Crystal & Symmetry & System & Method & Remark & Result & expt. \\
\hline
CoIrNi$_2$Si$_4$ & Pm & - & WC & - & DOS near E$_F$ (about ±0.2 eV) 0.347 states/eV per atom & - \\
hafnium oxysulfide & P2$_1$3 & - & optB88-vdW & - & mean atomic volume 15.4 Å3/atom & - \\
CuTa & P$\bar{6}$m2 & - & GGA-PBE & - & mean atomic volume 15.5 Å3/atom & - \\
LaYSc2O6 & Pm & at 3 GPa & WC & - & calculated band gap 3.23 eV & - \\
ordered Al$_{0.25}$Ga$_{0.75}$N & P3m1 & -2.25% uniaxial strain along [11-20], other dimensions held & AM05 & - & calculated minimum vertical band gap 2.372 eV & Al0.25Ga0.75N (alloy, P63mc): band gap 3.95 eV (film, 106 nm, 300 K, spectroscopic ellipsometry) \\
ordered Ge$_{0.75}$Si$_{0.25}$O$_2$ & P2/m & -1% biaxial strain in the (100) plane & r²SCAN & - & lattice parameter a 4.399 Å; b lattice parameter 2.798 Å; c-axis length 8.640 Å; calculated density 5.839 g cm⁻³; ⟨d$_{NN}$⟩ 1.828 Å; shortest Si nearest-neighbour distance 1.792 Å & - \\
Ag$_3$Cu$_2$NiSn$_2$ & Pmm2 & -2.25% biaxial strain in the (001) plane & DFT-LDA & - & DOS near E$_F$ (about ±0.2 eV) 0.340 states/eV per atom; energy difference ΔE with respect to the unstrained lattice 7.174 meV atom⁻¹; direction-averaged in-plane stress σ$_{ip}$ (positive for tension) -3.167 GPa & - \\
Mg2CdZn3Se6 & P3m1 & - & CHGNet 0.3.0+D3(BJ) (machine-learned potential) & - & mean atomic volume 24.7 Å3/atom & - \\
ordered AlSe$_{0.5}$S$_{0.5}$ & - & ultrathin sheet & GGA-PBEsol & - & frequency of the lowest Γ-point optical mode (negative values denote imaginary frequencies) 123.4 1/cm & - \\
ordered WS$_{1.5}$Se$_{0.5}$ & P$\bar{3}$m1 & - & revPBE & doubtful: it includes the strain energy of another functional's geometry & E − E(P3m1 ordering) 0.591 meV atom⁻¹ & - \\
Se$_3$Te & P4/mmm & +1.6% uniaxial strain along [001] & GGA-PBEsol & - & calculated band gap 0.00 eV & - \\
CuCl & - & sheet & DFT-LDA & without LO-TO splitting & top zone-centre optical mode 228 1/cm & - \\
CNTaTi & P3m1 & - & PET-OMat-S (machine-learned potential) & - & ΔH$_f$ -0.80 eV/atom & - \\
Zr2TiMoSe8 & P2/m & - & rev-vdW-DF2 & - & ΔH$_f$ -1.03 eV/atom & - \\
Si$_4$TiV & Amm2 & -1.2% biaxial strain in the (010) plane & GGA-PBE & doubtful: the k-mesh, or the interpolation on it, may be too coarse & DOS near E$_F$ (about ±0.2 eV) 0.508 states/eV per atom & - \\
Al$_8$Cu$_3$Ir & C2 & - & SevenNet-0 (machine-learned potential) & - & bulk modulus K 95 GPa & - \\